DFT results

According to PET-OMat-S (machine-learned potential), Pb2SSe in #47 has a volume of 28.6 Å³/atom.
According to PBEsol, Be2MgZn2O5 in Cm (+3% biaxial strain in the (001) plane) has a volume of 9.7 Å³/atom.
At the PBEsol+D3 level, GaAl3O6 in #146 (biaxial ε_∥ = +1.5%, (11-20) plane) shows a calculated smallest direct gap of 4.561 eV. Experimentally, GaAl3O6 (alloy, R-3c) has a band gap of 7.88 eV (film, XPS energy-loss onset).
According to r2SCAN, RuAs in #194 has a density of states within about 0.2 eV of the Fermi level of 0.664 states/eV per atom, a mean Fermi velocity of 4.791 10⁵ m/s and an energy relative to the Pnma structure of 134.3 meV/atom.
At the PBEsol level, monoclinic KO3Cl in #11 (+2.25% [100]/[010] shear strain) shows a mean distance to the nearest neighbour of 1.752 Å, a shortest distance from K to its first shell of neighbours of 2.767 Å and a longest distance from K to its first shell of neighbours of 3.186 Å.
At the MACE-MPA-0 (machine-learned potential) level, MgIn3 in Pm-3m shows a bulk modulus of 37 GPa.
At the PBEsol level, Mo7CrN8 in #156 (biaxial ε_∥ = +2.4%, (0001) plane) shows an energy relative to the unstrained cell of 19.40 meV/atom and a mean in-plane stress, positive in tension of 12.74 GPa.
According to SevenNet-l3i5 (machine-learned potential), Hf2WTaO8 in #65 (biaxial ε_∥ = -1%, (001) plane) has an energy relative to the unstrained cell of 2.697 meV/atom and a mean in-plane stress, positive in tension of -3.441 GPa.
At the PBEsol+D3(BJ) level, CuCd2GaSe4 in #121 shows a calculated band gap of 0.23 eV.
According to PET-OMAD-S (machine-learned potential), Ti2GaAl in #47 (biaxial ε_∥ = +1%, (001) plane) has an energy relative to the unstrained cell of 1.865 meV/atom and a mean in-plane stress, positive in tension of 1.944 GPa.
At the MACE-MPA-0 (machine-learned potential) level, Nb3CO2 in #164 shows a formation energy of -1.36 eV/atom.
At the AM05 level, LiBiO3 in R-3c (remark: doubtful) shows a hole mass (harmonic mean over directions) of 2.787 m_e.
At the GFN1-xTB (tight binding) level, GaAlP2 in R3m (-4.5% biaxial strain in the (0001) plane, other dimensions held) shows an energy relative to the unstrained cell of 42.04 meV/atom and a mean in-plane stress, positive in tension of -7.317 GPa.
At the PBE level, Nd5Ni6In11 in Cmmm shows a volume of 21.6 Å³/atom.
According to PBEsol, Ga2PAs in #31 has a formation energy of -0.36 eV/atom.
At the PBEsol level, Li2PtF6 in #136 shows a volume of 10.9 Å³/atom. Experiment gives it a volume of 10.93 Å³/atom (150 K, diffraction).
At the PBEsol level, SnSi2 in #164 shows a lattice constant a of 4.010 Å, a lattice constant c of 10.31 Å, a density of 4.043 g/cm³, a mean distance to the nearest neighbour of 2.452 Å and a shortest distance from Sn to another atom of 2.585 Å.
At the r2SCAN level, Y3ScP4 in #221 shows a formation energy of -1.81 eV/atom.
According to PBE, Dy3AlN in Pm-3m has a density of states within about 0.2 eV of the Fermi level of 3.522 states/eV per atom, a spin polarisation near the Fermi level of -86.85 % and a largest spin moment on one atom of 5.281 μB.
At the WC level, a sheet of NiBrI (on the lattice of NiClI) shows a net magnetic moment of 0.66 μB/atom.
At the PBEsol level, B2 NiAl (biaxial ε_∥ = -1%, (110) plane) shows a volume of 11.6 Å³/atom. As measured, unstrained NiAl (Pm-3m) has a volume of 11.96 Å³/atom (diffraction).
At the PBE level, Y2GaAlN4 in #25 shows a mean electron effective mass of 0.60 m_e.
At the HSE06@PBE level, a 2D form of Hf2PtS5Se (uniaxially strained in-plane by +2%, normal to a shortest lattice vector) (remark: doubtful) shows an electron affinity of 4.63 eV.
At the PW91 level, ScAl3O6 in #8 shows a formation energy of -3.18 eV/atom.
At the SevenNet-0 (machine-learned potential) level, smithsonite (ZnCO3) shows a volume of 9.8 Å³/atom. In the lab, ZnCO3 (R-3c) shows a volume of 9.39 Å³/atom (diffraction).
According to LDA, Ta4WMo3N8 in #12 has a density of states within about 0.4 eV of the Fermi level of 0.396 states/eV per atom.
According to r2SCAN, HfZrTi2Si4 in #6 has a density of states within about 0.2 eV of the Fermi level of 0.252 states/eV per atom.
According to PBEsol, a 2D form of ZrSnS4 has an electron affinity of 6.30 eV.
At the vdW-DF-cx level, LiSbS3 in #161 shows a hole mass (harmonic mean over directions) of 0.785 m_e.
According to WC, GaAl2N2As in #4 has a mean electron effective mass of 0.18 m_e.
According to LDA, KAlRu2O6 in #44 (+1% biaxial strain parallel to (001), zero out-of-plane strain) has an energy relative to the unstrained cell of 3.029 meV/atom and a mean in-plane stress, positive in tension of 4.499 GPa.
At the LDA level, ScYN2 in P4/mmm shows a bulk modulus of 196 GPa.